Ba1 H1 N1 [Pnma] was studied in HSE, where its calculated smallest direct gap equals 2.48 eV.

Within HSE, LaTh3N5 [R3m] is found to have a calculated smallest direct gap of 2.60 eV.

Within HSE, Ce2 N2 Te1 [I4/mmm] is found to have a calculated smallest direct gap of 1.50 eV.

Li1 O8 Ta3 [C2/c] was studied in HSE, where its calculated smallest direct gap equals 5.08 eV.

Within HSE, O3 W1 [P6mm] is found to have a calculated smallest direct gap of 4.22 eV. When O3 W1 (P21/c) is measured, the smallest direct gap is 3.5 eV (direct optical gap, photoelectrochemical).

otavite (CdCO3) [R-3c] was studied in HSE, where its calculated smallest direct gap equals 5.63 eV.

Within r²SCAN, Lu2Si2O7 [C2/m] is found to have a calculated smallest direct gap of 5.31 eV. Experiment gives Lu2Si2O7 (C2/m) an optical gap of 7.15 eV (10 K, exciton peak in synchrotron VUV luminescence excitation).

Within HSE, In1 N1 O4 [Pcca] is found to have a calculated smallest direct gap of 3.29 eV.